Computed values

VNbS4, two-dimensional (2D) nanosheet, uniaxial strain of -1% parallel to the shortest primitive vector; PBE; lattice parameter a: 3.249 angstrom; b-axis length: 5.684 angstrom; average nearest-neighbor distance: 2.409 angstrom; vertical height h between the lowest and highest atoms: 3.110 angstrom; shortest S nearest-neighbour distance: 2.397 angstrom; longest S–neighbour distance in the first coordination sphere: 2.463 angstrom
NbSiC2 (P63mc); LDA; mean atomic volume: 11.9 A^3/atom
GeSnO2 (P4/nmm); LDA (remark: doubtful: it includes the strain energy of another functional's geometry); formation energy from the elements: -1.30 eV per atom
cubic zirconium dioxide; PBE; mean atomic volume: 11.1 A^3/atom; vs experiment: volume = 10.99 Å³/atom (diffraction)
PtNi3Si4 (Pm), ε_biax = -0.5% in the (100) plane; PET-OMat-S (machine-learned potential); mean atomic volume: 12.9 A^3/atom
NbW3 (P4/mmm); SevenNet-0 (machine-learned potential); bulk modulus B0: 290 GPa
rhombohedral double perovskite Ba2BiTaO6; PBEsol; computed Eg (direct): 2.587 eV; vs experiment: Ba2BiTaO6 (R-3): band gap = 3.2 eV (film, 40 nm, optical absorption)
Rb3MnF6 (I4/mmm); PBEsol; mean atomic volume: 18.8 A^3/atom
TiTaRu2 (P4/mmm), ε_biax = -0.5% in the (001) plane; r²SCAN; lattice parameter a: 3.079 angstrom; lattice constant c: 6.340 angstrom; ρ: 11.90 g/cm^3; average nearest-neighbor distance: 2.677 angstrom; shortest Ru nearest-neighbour distance: 2.659 angstrom; longest Ru–neighbour distance in the first coordination sphere: 3.287 angstrom
K2TaNbO6 (P4/mmm), strained +5.4% in shear between [001] and [100]; PBEsol0 (remark: doubtful: it includes the strain energy of another functional's geometry); strain energy per atom: 11.91 meV per atom
Pb2SnTiO6 (P4mm); r²SCAN (remark: doubtful: it includes the strain energy of another functional's geometry); formation energy from the elements: -2.06 eV per atom
SrCu2N2 (P2/m), ε_biax = +0.75% in the (010) plane; PBEsol; lattice parameter a: 4.087 angstrom; b-axis length: 3.295 angstrom; lattice constant c: 5.431 angstrom; ρ: 5.830 g/cm^3; average nearest-neighbor distance: 2.034 angstrom; shortest N nearest-neighbour distance: 1.842 angstrom
VFeSb (F-43m); PBE+U; Hill-averaged shear modulus GH: 61.35 GPa; Hill Young's modulus EH: 162.6 GPa; C11: 285.3 GPa; C12: 90.06 GPa; C44: 44.54 GPa
Zn3GeO4 (Cm); r2SCAN+rVV10; mean atomic volume: 12.1 A^3/atom
Sn2GeSi3N8 (Pm), ε_biax = -1% in the (001) plane; SevenNet-l3i5 (machine-learned potential); mean atomic volume: 12.9 A^3/atom
In2Ga2P3Sb (Amm2); PET-OMat-S (machine-learned potential); lowest zone-center optical phonon frequency (negative if imaginary): 36.95 cm^-1